Calculated properties

Mg3CdO4 (Pmmm), +1.5% uniaxial strain along [100]
functional: DFT-PBEsol
remark: without LO-TO splitting
highest zone-center phonon frequency: 559 cm-1

SnGeSi3 (R3m, no. 160)
functional: DFT-r2SCAN
remark: without LO-TO splitting
highest zone-center phonon frequency: 473 cm-1

NiCu2Sn2 (P-6m2, no. 187)
functional: DFT-PBEsol
remark: without LO-TO splitting
highest zone-center phonon frequency: 247 cm-1

AuZn5 (P-62m, no. 189)
functional: PET-OMat-S (machine-learned potential)
remark: without LO-TO splitting
highest zone-center phonon frequency: 166 cm-1

TiTaWAl (F-43m, no. 216)
functional: DFT-HSE06
remark: without LO-TO splitting
highest zone-center phonon frequency: 327 cm-1

PbAgBi (P6_3mc, no. 186), using the CdAgBi cell parameters
functional: DFT-r2SCAN
remark: without LO-TO splitting
highest zone-center phonon frequency: 142 cm-1

Sc2Al2BiSb (I4mm, no. 107)
functional: PET-OMat-S (machine-learned potential)
remark: without LO-TO splitting
highest zone-center phonon frequency: 291 cm-1

Nb3B4 (Immm), +1.5% shear strain between [010] and [001]
functional: DFT-PBEsol
remark: without LO-TO splitting
highest zone-center phonon frequency: 759 cm-1

InTaO4 (Cmmm, no. 65), applied [010]–[100] shear of +1.5%
functional: r2SCAN+D3(BJ)-ATM
remark: without LO-TO splitting
highest zone-center phonon frequency: 816 cm-1
experimental value: unstrained InTaO4 (P2/c): highest zone-centre phonon 829 cm⁻¹ (powder, Raman scattering)

Sr4NiPtCu2P4 (Imm2, no. 44), biaxial ε∥ = +2%, (001) plane
functional: MACE-MPA-0 (machine-learned potential)
remark: without LO-TO splitting
highest zone-center phonon frequency: 282 cm-1

Tl4InBr3I2 (C2/m, no. 12)
functional: DFT-PBEsol
remark: without LO-TO splitting
highest zone-center phonon frequency: 97 cm-1

Cs2H2FCl3 (Fmm2)
functional: DFT-HSE06
remark: without LO-TO splitting
highest zone-center phonon frequency: 2993 cm-1

In2GaN3 (Imm2, no. 44)
functional: DFT-PBEsol
remark: without LO-TO splitting
highest zone-center phonon frequency: 615 cm-1

HgO2 (Pa-3, no. 205)
functional: DFT-HSE06
remark: without LO-TO splitting
highest zone-center phonon frequency: 922 cm-1

CsVCl6 (F-43m)
functional: DFT-PBEsol
remark: without LO-TO splitting
highest zone-center phonon frequency: 339 cm-1

Pd2CuSn4 (R-3m)
functional: PET-OMAD-S (machine-learned potential)
remark: without LO-TO splitting
highest zone-center phonon frequency: 224 cm-1

BeCdO2 (Pmn2_1, no. 31)
functional: DFT-r2SCAN
remark: without LO-TO splitting
highest zone-center phonon frequency: 848 cm-1

CrReNi8 (P4/m, no. 83)
functional: DFT-r2SCAN
remark: without LO-TO splitting
highest zone-center phonon frequency: 292 cm-1

W5Mo4 (I4/mmm, no. 139), biaxial ε∥ = -2%, (100) plane
functional: DFT-PBEsol
remark: without LO-TO splitting
highest zone-center phonon frequency: 263 cm-1

CsNbO3 (R3m)
functional: DFT-r2SCAN
remark: without LO-TO splitting
highest zone-center phonon frequency: 682 cm-1

MoNiAl2 (Fm-3m), +3% biaxial strain in the (001) plane, other dimensions held
functional: MACE-MPA-0 (machine-learned potential)
remark: without LO-TO splitting
highest zone-center phonon frequency: 282 cm-1

Na2ThSb2 (P-3m1, no. 164)
functional: DFT-r2SCAN
remark: without LO-TO splitting
highest zone-center phonon frequency: 177 cm-1

V3N (P6_322, no. 182), using the Fe3N cell parameters
functional: DFT-HSE06
remark: without LO-TO splitting
highest zone-center phonon frequency: 692 cm-1

Ta3ZrW2 (P4/mmm)
functional: HSE12
remark: without LO-TO splitting
highest zone-center phonon frequency: 201 cm-1

CsBa2O6At (R-3, no. 148)
functional: HISS
remark: without LO-TO splitting
highest zone-center phonon frequency: 698 cm-1

Na2PbGeSe4 (Cm)
functional: DFT-r2SCAN
remark: without LO-TO splitting
highest zone-center phonon frequency: 272 cm-1

Na2MoO2S2 (C2/c, no. 15)
functional: DFT-r2SCAN
remark: without LO-TO splitting
highest zone-center phonon frequency: 901 cm-1

AlB3P2Sb2 (Cmm2), at 6 GPa
functional: DFT (LDA)
remark: without LO-TO splitting
highest zone-center phonon frequency: 668 cm-1

GeSi4C5 (R3m, no. 160)
functional: DFT-r2SCAN
remark: without LO-TO splitting
highest zone-center phonon frequency: 937 cm-1

RuSi2 (I4/mcm, no. 140), using the CoSi2 cell parameters
functional: PET-OMat-S (machine-learned potential)
remark: without LO-TO splitting
highest zone-center phonon frequency: 513 cm-1

NaAlSe2 (C2/c, no. 15), biaxial ε∥ = +0.8%, (001) plane
functional: DFT-PBEsol
remark: without LO-TO splitting
highest zone-center phonon frequency: 411 cm-1

V2Pd (P4/nmm, no. 129), P = 6 GPa
functional: DFT-PBEsol
remark: without LO-TO splitting
highest zone-center phonon frequency: 344 cm-1